{"compound": "SnGeSb4Te8", "space_group": "R-3m", "system": "-0.8% uniaxial strain along [11-20]", "method": "rVV10", "calculated smallest direct gap [eV]": 0.198}
{"compound": "ordered Mg0.25Zn0.75O", "space_group": "Pmm2", "expt.": "Mg0.25Zn0.75O (alloy, P63mc): band gap = 3.83 eV (film, optical absorption)", "method": "GW (G0W0 from PBE)", "calculated smallest direct gap [eV]": 2.290}
{"compound": "ordered CsTlBr1.5Cl1.5", "space_group": "Fmm2", "method": "HSE06@PBE", "calculated smallest direct gap [eV]": 1.682}
{"compound": "SnSSe", "space_group": "P2/m", "system": "+3% strain along the [001] axis, no transverse cell relaxation", "method": "GLLB-SC", "calculated smallest direct gap [eV]": 1.648}
{"compound": "Ba2ScNbO6", "space_group": "Pmm2", "system": "+2.4% biaxial strain parallel to (010)", "method": "HSE06 hybrid DFT", "calculated smallest direct gap [eV]": 2.926}
{"compound": "ordered Si0.5Ge0.5", "space_group": "P3m1", "system": "+0.75% [0001] uniaxial strain", "method": "GGA-PBEsol", "remark": "doubtful: the gap is so narrow that the bands may be crossed or inverted", "calculated smallest direct gap [eV]": 0.371}
{"compound": "ordered Ge0.5Sn0.5Se", "space_group": "P4mm", "method": "rev-vdW-DF2", "remark": "doubtful: the gap is so narrow that the bands may be crossed or inverted", "calculated smallest direct gap [eV]": 0.407}
{"compound": "Ba2HfO4", "space_group": "I4/mmm", "method": "HSE06@PBE", "calculated smallest direct gap [eV]": 5.187}
{"compound": "ordered TiPtGe0.5Si0.5", "space_group": "R3m", "method": "PW91", "calculated smallest direct gap [eV]": 1.186}
{"compound": "Mg3SnGe2Si2N8", "space_group": "P1", "method": "r2SCAN meta-GGA", "calculated smallest direct gap [eV]": 2.254}
{"compound": "Zn5Se2Te3", "space_group": "I-4m2", "method": "AM05", "calculated smallest direct gap [eV]": 0.855}
{"compound": "Y3Sc2In3N8", "space_group": "Cm", "method": "r2SCAN+rVV10", "calculated smallest direct gap [eV]": 1.617}